Simulation summary

InNbO4 (P2/c) | HSE06@PBE | computed direct gap E_g,dir 5.149 eV
YBi2O4Cl (P4/mmm), +1.5% biaxial strain in the (110) plane | PBE0@PBE | computed direct gap E_g,dir 3.494 eV
BaCaTi2O6 (P4/mmm) | DFT (PBE) | computed direct gap E_g,dir 2.106 eV
HgZn3S3Te (Cm), -1.5% uniaxial strain along [001] | DFT (PBEsol) (remark: doubtful: the gap is so narrow that the bands may be crossed or inverted) | computed direct gap E_g,dir 0.044 eV
cubic Sr₂HfSnO₆ (Fm3̄m), at a pressure of 6 GPa | DFT (PBE) | computed direct gap E_g,dir 4.170 eV
arsenolite (As2O3) (Fd-3m) | HSE06@PBE | computed direct gap E_g,dir 5.480 eV [experiment: band gap = 4.0 eV (senarmontite type)]
orthorhombic Sr₂ZrHfO₆ (Amm2), at a pressure of 4 GPa | DFT (PBE) | computed direct gap E_g,dir 3.868 eV
CsCl-type CsBr (Pm-3m) | MS2 | computed direct gap E_g,dir 5.211 eV [experiment: band gap = 7.3 eV]